First-principles data

3R-niobium disulfide (#160) by PBEsol+DMFT -> maximum PM-phase persistent d-shell moment 0.248 μ_B, largest instantaneous d-shell magnetic moment 1.689 μ_B, mass enhancement factor 1.179
TaPt (#38) by MACE-MPA-0 (machine-learned potential) -> VRH shear modulus G 75.13 GPa, polycrystalline Young's modulus (Hill) 204.5 GPa, Poisson's ratio (Voigt–Reuss–Hill average) 0.361, longitudinal sound velocity v_l (polycrystalline) 4.296 km s⁻¹, polycrystalline transverse sound velocity 2.003 km s⁻¹, Debye temperature (elastic) 262.8 K
Cd6S3Se2Te (#115) by HSE06 -> computed min. direct gap 1.363 eV
ZrW2B2 (#139) by SevenNet-0 (machine-learned potential) (remark: without LO-TO splitting) -> top zone-centre optical mode 521 cm-1
In2HfCl2Br4 (C2/m) by HSE06 -> computed E_gap 3.5 eV
copper(III) fluoride (CuF3) (#12), (001) plane strained biaxially by -2.4%, remaining dimensions unchanged by LDA+U -> total magnetic moment per atom 0.5 Bohr magnetons per atom
Cd2AsI (#122) by PBEsol+D3 -> effective mass of electrons 0.08 mₑ
ScZrRuRh (#216) by HSE06 -> density of states within about 0.2 eV of the Fermi energy 0.224 states/eV per atom, mean Fermi velocity ⟨v_F⟩ 5.287 10⁵ m/s, VRH shear modulus G 85.04 GPa, polycrystalline Young's modulus (Hill) 219.8 GPa, elastic stiffness constant C11 316.6 GPa, elastic stiffness constant C12 106.2 GPa
Mg3ZnSe4 (#38), -2% biaxial strain parallel to (010) by DD-r²SCANH -> computed min. direct gap 4.096 eV
Zr3TiBi2P2 (P3m1) by HSE06 -> computed E_gap 0.0 eV
LuTi2Ga4 (#139), uniaxial strain ∥ [001]: +3.6%, transverse dimensions constant by HSE06 -> density of states within about 0.2 eV of the Fermi energy 0.529 states/eV per atom
La2NiSb (#38) by MACE-MPA-0 (machine-learned potential) -> bulk modulus B 49 GPa
In2AlP2As (#156), +1% biaxial strain parallel to (0001) by r2SCAN -> strain perpendicular to the (0001) plane -0.533 %
RuNiSn4 (#166) by r2SCAN -> crystal density 8.527 g/cm³, average nearest-neighbor distance ⟨d_NN⟩ 2.706 Å, unit-cell parameter a 4.435 Å, c-axis lattice parameter 21.77 Å, average nearest-neighbor distance at the 8-coordinate Ru site 2.727 Å
MgBeCd4Se2Te4 (C2), -1% uniaxial strain along [010] by r2SCAN -> d_max from Cd to its first coordination shell 2.822 Å, average Poisson strain 0.383 %
Mg3Sn2Se5 (R-3m) by MACE-MPA-0 (machine-learned potential) -> VRH shear modulus G 27.78 GPa, polycrystalline Young's modulus (Hill) 71.37 GPa, elastic stiffness constant C11 85.35 GPa, elastic stiffness constant C12 35.21 GPa, elastic stiffness constant C13 40.29 GPa, elastic stiffness constant C33 96.69 GPa
Au5Ag (#65), -1% [010] uniaxial strain by PBEsol -> mean atomic volume 17 Å3/atom
alpha-gallium oxide, -1.2% biaxial strain parallel to (10-10) by PBEsol -> static ε_r 14; vs measured: Ga2O3 (alpha, corundum, R-3c): static permittivity 12.14 (film, in the basal plane, 300 K, infrared ellipsometry with LST relation)
GeZr2TiO8 (#35) by GW (G0W0 from HSE06) -> computed E_gap 4.3 eV
Ta5Rh (Cmmm) by PET-OMat-S (machine-learned potential) -> bulk modulus B 203 GPa
LaLuCu2O2Se2 (#99) by LDA -> computed E_gap 0.8 eV
LuCuGe (P63mc) by MS0 -> density of states within about 0.2 eV of the Fermi energy 0.136 states/eV per atom
La2Zr2O5Se2 (#139), pressure: 6 GPa by HSE06 (remark: without LO-TO splitting) -> top zone-centre optical mode 879 cm-1
InGaAl2P4 (#115) by r2SCAN -> ΔH_f -0.6 eV per atom
BaEu4Cd (#123) by HSE06 (remark: doubtful: it relaxed to a cell whose proportions differ from the given one's by over 8%) -> mean atomic volume 47 Å3/atom
HfZrBr8 (#3) by LDA (remark: doubtful: it includes the strain energy of another functional's geometry) -> ΔH_f -1.7 eV per atom
Cu6TaVTe8 (P-4m2) by r2SCAN -> lowest ω_opt(Γ) (< 0 if imaginary) 38.03 cm-1, orientation-averaged phonon thermal conductivity at 300 K 4.622 W/(m·K), lattice contribution to the thermal conductivity normal to the c axis at 300 K 4.534 W/(m·K), κ_ph ∥ c at 300 K 4.797 W/(m·K), orientation-averaged phonon thermal conductivity at 300 K for isotopically pure material 4.688 W/(m·K)
SnGe2STe2 (#156), pressure: 4 GPa by r²SCAN-L -> mean atomic volume 25 Å3/atom
Li2InAlS4 (#121) by mBEEF (remark: doubtful: it includes the strain energy of another functional's geometry) -> ΔH_f -1.3 eV per atom
RhPd (#156) by vdW-DF3-opt2 -> mean atomic volume 14 Å3/atom
Hg2ZnCd3Se6 (P1) by HSE06 -> crystal density 6.297 g/cm³, average nearest-neighbor distance ⟨d_NN⟩ 2.582 Å, unit-cell parameter a 7.439 Å, b 7.448 Å, c-axis lattice parameter 7.446 Å, Zn–neighbour distance averaged over the 4 closest atoms 2.494 Å
SiZrCN (#160) by PBEsol -> ρ_0λ within the basal plane 10.98 10⁻¹⁶ Ω m², ρλ along the c-axis 11.58 10⁻¹⁶ Ω m²